Computed values

When La2MoN2O2 (P-6m2) (at 2.5 gigapascals) is calculated with HSEsol, the magnetic moment is 0.22 μB per atom.

When InB3N2As2 (R3m) (at 12 gigapascals) is calculated with GFN1-xTB (tight binding), the volume is 11.3 Å³ per atom.

When Bi2RuFeO6 (R3) is calculated with MACE-MPA-0 (machine-learned potential) (remark: doubtful: the cell's symmetry or starting geometry may have kept it from a lower structure), the volume is 13.0 Å³ per atom.

We ran DFT (PBE) on Ge3Si3N8 (Pm) (+0.8% biaxial strain in the (001) plane) and found that its energy relative to the unstrained cell is 1.685 meV/atom and its mean in-plane stress, positive in tension is 3.031 GPa.

When TiMoP (Pmn21) (-1.2% equibiaxial strain in (001)) is calculated with DFT (PBEsol), the lattice constant a is 3.260 Å, the lattice constant b is 6.428 Å, the lattice constant c is 7.889 Å, the density is 7.021 g/cm³, the mean distance to the nearest neighbour is 2.424 Å and the shortest distance from Ti to its first shell of neighbours is 2.396 Å.

When a 2D sheet of WReSe4 (both in-plane lattice constants changed by +2.4%) is calculated with r²SCAN+rVV10, the density of states within about 0.2 eV of the Fermi level is 0.320 states/eV per atom.

We ran DFT (PBEsol) on BaPI (Cc) (+1.2% biaxial strain in the (100) plane) and found that its longest distance from Ba to its first shell of neighbours is 3.473 Å and its strain normal to the (100) plane is -1.474 %.

We ran MACE-MPA-0+D3(BJ) (machine-learned potential) on ScHO2 (P21/m) and found that its volume is 9.1 Å³ per atom.

When Ba2NbSnO6 (P4/mmm) (-1.5% biaxial strain in the (001) plane) is calculated with MACE-MPA-0 (machine-learned potential), the energy relative to the unstrained cell is 5.503 meV/atom and the mean in-plane stress, positive in tension is -4.117 GPa.

We ran DFT (PBEsol) on Ta2NbWO8 (Imm2) (-1.6% equibiaxial strain in (001)) and found that its longest distance from O to its first shell of neighbours is 2.179 Å and its strain normal to the (001) plane is 2.500 %.

We ran rSCAN on a 2D sheet of PbI2 and found that its ionization energy is 6.58 eV.

When Ti3Pt3GeSi2 (P-62m) (-1% equibiaxial strain in (0001)) is calculated with r2SCAN meta-GGA, the energy relative to the unstrained cell is 3.095 meV/atom and the mean in-plane stress, positive in tension is -3.327 GPa.

When W4SSe6Te (Cm) (-2.25% equibiaxial strain in (100)) is calculated with GFN1-xTB (tight binding), the hole mass (harmonic mean over directions) is 0.802 m_e, the energy relative to the unstrained cell is 12.05 meV/atom and the mean in-plane stress, positive in tension is -4.825 GPa.

We ran PET-OMat-S (machine-learned potential) on Na4FeO3 (Cc) (under uniaxial strain of -1% in the [001] direction) and found that its energy relative to the unstrained cell is 0.291 meV/atom and its uniaxial stress, positive in tension is -0.607 GPa.

We ran rev-vdW-DF2 on ZrI4 (P-43m) (-2% biaxial strain in the (001) plane) and found that its density is 4.396 g/cm³, its mean distance to the nearest neighbour is 2.690 Å, its shortest distance from Zr to its first shell of neighbours is 2.690 Å, its longest distance from Zr to its first shell of neighbours is 2.690 Å and its strain normal to the (001) plane is 1.482 %. Measurements on unstrained ZrI4 (cubic, Pa-3) find a density of 4.85 g/cm³ (298 K).

We ran optB88-vdW on Zn2NiO3 (P-3m1) (constrained to the Mn2NiO3 lattice) and found that its largest spin moment on one atom is 1.520 μB.

We ran r²SCAN+rVV10 on 1T-TiSe2 (-0.8% equibiaxial strain in (0001)) (remark: without LO-TO splitting) and found that its highest zone-center phonon is 310 cm⁻¹.

We ran optB88-vdW on Au2ZnSiH8 (P3m1) (remark: doubtful: it includes the strain energy of another functional's geometry) and found that its formation energy is 0.43 eV per atom.

We ran SevenNet-0 (machine-learned potential) on Ru2RhPt (P3m1) (under uniaxial strain of -2.4% in the [1-100] direction) and found that its energy relative to the unstrained cell is 3.900 meV/atom and its uniaxial stress, positive in tension is -3.416 GPa.

When Ru7Pt (Im-3m) (on the lattice of Ru7Co) is calculated with DFT (PBEsol), the mean distance to the nearest neighbour is 2.588 Å and the mean distance from the Pt site to its 8 nearest neighbours is 2.588 Å.

When NbWMo2 (Pm) (-1% biaxial strain in the (001) plane) is calculated with DFT (PBEsol), the theoretical band gap is 0.00 eV.

We ran r2SCAN meta-GGA on CoNi2RuSi4 (Pm) (at 6 GPa) and found that its density of states within about 0.2 eV of the Fermi level is 0.279 states/eV per atom, its spin polarisation near the Fermi level is -25.09 % and its largest spin moment on one atom is 0.596 μB.

We ran PBE+D3(BJ) on Mg2AsI (R3m) (remark: without LO-TO splitting) and found that its highest zone-center phonon is 349 cm⁻¹.

We ran MACE-MPA-0 (machine-learned potential) on SrTiO3 (Imma) and found that its volume is 12.2 Å³ per atom. Measurements on SrTiO3 (Pm-3m) find a volume of 11.91 Å³/atom (diffraction).

We ran DFT (PBE) on NbZrO4 (P-4m2) (+0.5% equibiaxial strain in (100)) and found that its lattice constant c is 5.200 Å, its density is 6.126 g/cm³, its mean distance to the nearest neighbour is 2.056 Å, its shortest distance from Nb to its first shell of neighbours is 2.038 Å, its longest distance from Nb to its first shell of neighbours is 2.048 Å and its strain normal to the (100) plane is -0.359 %.

We ran DFT (PBEsol) on InAl3O6 (R3) (+1.5% biaxial strain in the (10-10) plane) and found that its volume is 9.7 Å³ per atom.

When Hg3Zn5Se8 (P3m1) is calculated with Stillinger-Weber (force field), the bulk modulus is 61 GPa.

We ran r2SCAN meta-GGA on PdCrO2 (C2/m) and found that its density of states within about 0.4 eV of the Fermi level is 0.162 states/eV per atom and its largest spin moment on one atom is 2.784 μB. Measurements on PdCrO2 (R-3m) find an ordered moment of 2.2 μB (for Cr, at 2 K, by neutron diffraction, on a single crystal).

When Cd4SSeTe2 (Pm) (at 2 gigapascals) is calculated with r²SCAN+D3(BJ), the theoretical band gap is 0.63 eV.

When HfMoSe2Te2 (P2/m) is calculated with RPBE, the theoretical band gap is 0.00 eV.

We ran PBE+D3(BJ) on PdS2 (Pbca) and found that its volume is 18.2 Å³ per atom. As measured, it has a volume of 18.99 Å³/atom (diffraction).

When buetschliite (K2CaC2O6) (under uniaxial strain of +1.5% in the [1-100] direction) is calculated with DFT (PBEsol) (remark: without LO-TO splitting), the highest zone-center phonon is 1416 cm⁻¹. As measured, unstrained K2CaC2O6 (R-3m) has a highest zone-centre phonon of 1401 cm⁻¹ (Raman spectroscopy).